GGA-PBEsol gives orthorhombic SO2 [Ama2] a density ρ of 2.340 g/cm^3, a mean nearest-neighbour (NN) spacing of 1.527 Å, a unit-cell parameter a of 4.824 Å, a unit-cell parameter b of 7.794 Å, a c of 4.837 Å and a ⟨d⟩ from the S site to its 3 NNs of 1.603 Å. Experiment gives SO2 (phase not stated) a density of 1.928 g/cm³ (82 K). r²SCAN predicts that orthorhombic Sn2Ge4SiC [Fmm2] has a density ρ of 5.382 g/cm^3, a mean nearest-neighbour (NN) spacing of 2.259 Å, a unit-cell parameter a of 7.869 Å, a unit-cell parameter b of 7.961 Å, a c of 11.19 Å and an average distance between C and its 2 nearest neighbours of 2.063 Å. r²SCAN gives cubic KAgNaIrH6 [F-43m] a density ρ of 5.480 g/cm^3, a mean nearest-neighbour (NN) spacing of 1.922 Å, a unit-cell parameter a of 7.642 Å, an average distance between K and its 12 nearest neighbours of 2.713 Å and an average distance between Ag and its 12 nearest neighbours of 2.713 Å. r²SCAN predicts that NaCl-type BaO (under biaxial strain of -1% in the (001) plane) has a density ρ of 6.058 g/cm^3, a mean nearest-neighbour (NN) spacing of 2.743 Å, a shortest O nearest-neighbour distance of 2.743 Å, a maximum distance from O to its first-shell neighbors of 2.792 Å and an ε_zz (z normal to the (001) plane) of 0.746 %. Experimentally, unstrained BaO (Fm-3m) has a density of 5.992 g/cm³. rVV10 predicts that monoclinic ordered GeS0.5Te1.5 [Cm] has a density ρ of 4.714 g/cm^3, a mean nearest-neighbour (NN) spacing of 2.490 Å, a unit-cell parameter a of 11.61 Å, a unit-cell parameter b of 6.435 Å, a c of 6.248 Å and a conventional unit-cell parameter β of 122.2 degrees. r²SCAN+rVV10 gives MgMoO4 [I41/amd] a density ρ of 4.125 g/cm^3, a mean nearest-neighbour (NN) spacing of 1.809 Å, a unit-cell parameter a of 6.712 Å, a c of 6.585 Å and a minimum pair distance r_min around Mo sites of 1.764 Å. r²SCAN gives cubic Rb3PTe4 [I-43m] a density ρ of 3.905 g/cm^3, a mean nearest-neighbour (NN) spacing of 2.899 Å, a unit-cell parameter a of 8.787 Å and a ⟨d⟩ from the Rb site to its 4 NNs of 3.588 Å. r²SCAN predicts that monoclinic ordered MnS0.25Se0.75 [Cm] (remark: not the ground state) has a density ρ of 4.049 g/cm^3, a mean nearest-neighbour (NN) spacing of 2.503 Å, a unit-cell parameter a of 13.73 Å, a unit-cell parameter b of 4.137 Å, a c of 7.168 Å and a conventional unit-cell parameter β of 100.1 degrees. r²SCAN gives monoclinic CaIn2Sb [C2/m] a density ρ of 6.019 g/cm^3, a mean nearest-neighbour (NN) spacing of 3.229 Å and an average distance between Sb and its 12 nearest neighbours of 3.376 Å. r²SCAN predicts that tetragonal VAuGa2 [P4/mmm] has a density ρ of 10.58 g/cm^3, a mean nearest-neighbour (NN) spacing of 2.692 Å, a unit-cell parameter a of 2.738 Å, a c of 8.110 Å and a ⟨d⟩ from the Au site to its 12 NNs of 2.869 Å. r²SCAN predicts that tetragonal Ba3CdN2O [P4/mmm] has a density ρ of 5.817 g/cm^3, a mean nearest-neighbour (NN) spacing of 2.375 Å, a unit-cell parameter a of 4.116 Å, a c of 9.577 Å and a ⟨d⟩ from the Cd site to its 2 NNs of 2.053 Å. r²SCAN gives cubic MgLaCd2 [Fm-3m] a density ρ of 6.304 g/cm^3, a mean nearest-neighbour (NN) spacing of 3.214 Å, a unit-cell parameter a of 7.422 Å and a ⟨d⟩ from the Cd site to its 10 NNs of 3.313 Å. r²SCAN predicts that TaNiGe [Pnma] has a density ρ of 12.36 g/cm^3, a mean nearest-neighbour (NN) spacing of 2.443 Å, a unit-cell parameter a of 6.263 Å, a unit-cell parameter b of 3.748 Å, a c of 7.152 Å and a ⟨d⟩ from the Ta site to its 11 NNs of 2.786 Å. r²SCAN gives monoclinic La4Ni3PtSi4 [C2] a density ρ of 6.885 g/cm^3, a mean nearest-neighbour (NN) spacing of 2.610 Å, a unit-cell parameter a of 5.956 Å, a unit-cell parameter b of 14.13 Å, a c of 5.957 Å and a conventional unit-cell parameter β of 90.87 degrees. r²SCAN+rVV10 gives TlSiTe3 [C2/m] a density ρ of 6.323 g/cm^3, a mean nearest-neighbour (NN) spacing of 2.589 Å, a unit-cell parameter a of 7.171 Å, a unit-cell parameter b of 12.40 Å, a c of 7.664 Å and a conventional unit-cell parameter β of 108.4 degrees. GGA-PBEsol gives tetragonal HfNbC2 [P4/mmm] a density ρ of 10.61 g/cm^3, a mean nearest-neighbour (NN) spacing of 2.257 Å, a unit-cell parameter a of 3.200 Å, a c of 4.514 Å and a ⟨d⟩ from the Nb site to its 6 NNs of 2.261 Å. GGA-PBEsol predicts that monoclinic RbKTe5 [Cm] has a density ρ of 4.905 g/cm^3, a mean nearest-neighbour (NN) spacing of 3.095 Å, a unit-cell parameter a of 11.20 Å, a unit-cell parameter b of 9.005 Å, a c of 5.794 Å and a conventional unit-cell parameter β of 117.9 degrees. r²SCAN predicts that monoclinic NaInSe2 [C2] has a density ρ of 4.639 g/cm^3, a mean nearest-neighbour (NN) spacing of 2.694 Å, a unit-cell parameter a of 6.601 Å, a unit-cell parameter b of 4.667 Å, a c of 7.021 Å and a conventional unit-cell parameter β of 101.8 degrees. HSE gives Sr2ScNbO6 [Fm-3m] a density ρ of 5.160 g/cm^3, a mean nearest-neighbour (NN) spacing of 2.156 Å, a unit-cell parameter a of 8.075 Å and a ⟨d⟩ from the Sr site to its 12 NNs of 2.856 Å. r²SCAN gives orthorhombic Fe5Sn [Cmmm] a density ρ of 8.284 g/cm^3, a mean nearest-neighbour (NN) spacing of 2.522 Å, a unit-cell parameter a of 4.105 Å, a unit-cell parameter b of 12.09 Å, a c of 3.214 Å and a ⟨d⟩ from the Sn site to its 14 NNs of 2.788 Å. r²SCAN predicts that monoclinic Sc4N2O3 [C2/m] has a density ρ of 3.808 g/cm^3, a mean nearest-neighbour (NN) spacing of 2.073 Å, a unit-cell parameter a of 10.38 Å, a unit-cell parameter b of 3.153 Å, a c of 8.043 Å and a conventional unit-cell parameter β of 122.0 degrees. GGA-PBEsol predicts that orthorhombic Sr2Nb2Se7 [Cmc21] has a density ρ of 5.382 g/cm^3, a mean nearest-neighbour (NN) spacing of 2.597 Å, a unit-cell parameter a of 5.028 Å, a unit-cell parameter b of 32.07 Å, a c of 6.993 Å and an average distance from the Se site to its first coordination shell of 2.557 Å. r²SCAN predicts that pyrochlore Lu2Ti2O7 (under biaxial strain of -0.5% in the (001) plane) has a density ρ of 7.460 g/cm^3, a mean nearest-neighbour (NN) spacing of 2.004 Å, a shortest O nearest-neighbour distance of 1.943 Å, a maximum distance from O to its first-shell neighbors of 2.160 Å and an ε_zz (z normal to the (001) plane) of 0.333 %. Experiment gives unstrained Lu2Ti2O7 (Fd-3m) a density of 7290 kg/m³. r²SCAN predicts that cubic NiTe2 [Pa-3] has a density ρ of 7.966 g/cm^3, a mean nearest-neighbour (NN) spacing of 2.638 Å, a unit-cell parameter a of 6.397 Å and a ⟨d⟩ from the Ni site to its 6 NNs of 2.638 Å. In the lab, NiTe2 (Pa-3) shows a = 6.374 Å (pyrite, synthesized under high pressure). In the lab, NiTe2 (melonite, P-3m1) shows a density of 7.73 g/cm³ (calculated from X-ray cell). r²SCAN gives BeCd5Se2Te4 [P3m1] a density ρ of 5.540 g/cm^3, a mean nearest-neighbour (NN) spacing of 2.664 Å, a unit-cell parameter a of 4.418 Å, a c of 21.98 Å and a ⟨d⟩ from the Be site to its 4 NNs of 2.597 Å. GGA-PBEsol gives tetragonal Sn4PbTe5 [I4] a density ρ of 6.949 g/cm^3, a mean nearest-neighbour (NN) spacing of 3.135 Å, a unit-cell parameter a of 9.993 Å, a c of 6.317 Å and a ⟨d⟩ from the Pb site to its 5 NNs of 3.188 Å. r²SCAN predicts that trigonal ordered In0.25Ga0.75Sb [P3m1] has a density ρ of 5.530 g/cm^3, a mean nearest-neighbour (NN) spacing of 2.682 Å, a unit-cell parameter a of 4.398 Å, a c of 14.54 Å and a ⟨d⟩ from the Sb site to its 4 NNs of 2.706 Å. r²SCAN predicts that tetragonal PdNiCuSi [I-4m2] has a density ρ of 8.860 g/cm^3, a mean nearest-neighbour (NN) spacing of 2.539 Å, a unit-cell parameter a of 3.749 Å, a c of 6.849 Å and a ⟨d⟩ from the Si site to its 12 NNs of 2.576 Å. r²SCAN gives AlSb [F-43m] (+1.6% biaxial strain in the (110) plane) a density ρ of 4.085 g/cm^3, a mean nearest-neighbour (NN) spacing of 2.688 Å, a shortest Sb nearest-neighbour distance of 2.688 Å, a maximum distance from Sb to its first-shell neighbors of 2.708 Å and an ε_zz (z normal to the (110) plane) of -0.894 %. In experiments on unstrained AlSb (zincblende, F-43m), the density is 4.29 g/cm³ (300 K). r²SCAN predicts that tetragonal MoHfFeAl [P4mm] has a density ρ of 9.313 g/cm^3, a mean nearest-neighbour (NN) spacing of 2.655 Å, a unit-cell parameter a of 3.006 Å, a c of 7.051 Å and a ⟨d⟩ from the Hf site to its 14 NNs of 3.069 Å. r²SCAN gives tolovkite (IrSbS) [P213] a density ρ of 10.26 g/cm^3, a mean nearest-neighbour (NN) spacing of 2.484 Å, a unit-cell parameter a of 6.073 Å and a ⟨d⟩ from the Ir site to its 6 NNs of 2.531 Å. Experiment gives it a density of 10.5 g/cm³ (tolovkite, calculated from X-ray cell) and a = 6.027 Å (X-ray diffraction). r²SCAN predicts that monoclinic PtBr2 [P21/c] has a density ρ of 6.801 g/cm^3, a mean nearest-neighbour (NN) spacing of 2.442 Å, a unit-cell parameter a of 6.141 Å, a unit-cell parameter b of 8.698 Å, a c of 6.612 Å and a conventional unit-cell parameter β of 101.0 degrees. Experimentally, PtBr2 (phase not stated) has a density of 6.65 g/cm³ (298 K).